{"formula": "trigonal Sn₂GeTe₃", "sg": "P-3m1, #164", "xc": "PET-OMAD-S (machine-learned potential)", "cell volume per atom [Å³ per atom]": 29.1}
{"formula": "tetragonal TiRh", "case": "under biaxial strain of +1.2% in the (001) plane", "xc": "SevenNet-0 (machine-learned potential)", "cell volume per atom [Å³ per atom]": 15.1, "expt.": "unstrained TiRh (P4/mmm): volume 14.95 Å³/atom (diffraction)"}
{"formula": "tetragonal GeSb₂Te₄", "sg": "I-4m2, #119", "xc": "PBEsol", "cell volume per atom [Å³ per atom]": 30.5}
{"formula": "3R-MoS2", "sg": "R3m", "xc": "optB88-vdW", "cell volume per atom [Å³ per atom]": 18.1, "expt.": "volume 17.61 Å³/atom (diffraction)"}
{"formula": "SnGe7", "sg": "P3m1", "xc": "PBE", "cell volume per atom [Å³ per atom]": 25.6}
{"formula": "tetragonal BiScO₃", "sg": "P4mm, #99", "case": "at a pressure of 4 GPa", "xc": "PBEsol", "cell volume per atom [Å³ per atom]": 13.7, "expt.": "BiScO3 (C2) at ambient pressure: volume 13.73 Å³/atom (diffraction)"}
{"formula": "monoclinic SnTiReTe₆", "sg": "Cm, #8", "xc": "PBE", "cell volume per atom [Å³ per atom]": 30.8}
{"formula": "monoclinic NiZnGa₄", "sg": "C2/m, #12", "case": "under biaxial strain of -2.25% in the (001) plane", "xc": "PBEsol", "cell volume per atom [Å³ per atom]": 15.9}
{"formula": "body-centered cubic Mo", "case": "at a pressure of 6 GPa", "xc": "PBEsol", "cell volume per atom [Å³ per atom]": 15.0, "expt.": "Mo (Im-3m) at ambient pressure: volume 15.57 Å³/atom (diffraction)"}
{"formula": "orthorhombic Ag₂FBr", "sg": "Amm2, #38", "case": "at a pressure of 8 GPa", "xc": "AM05", "cell volume per atom [Å³ per atom]": 16.7}
{"formula": "monoclinic DyFe₆Ni₆B₆", "sg": "C2/m, #12", "xc": "PBE", "cell volume per atom [Å³ per atom]": 10.1}
{"formula": "monoclinic Zn₂VAsO₇", "sg": "C2/m, #12", "case": "ordering with C2/m symmetry, 100% of pairs unlike", "xc": "PBEsol", "cell volume per atom [Å³ per atom]": 12.0}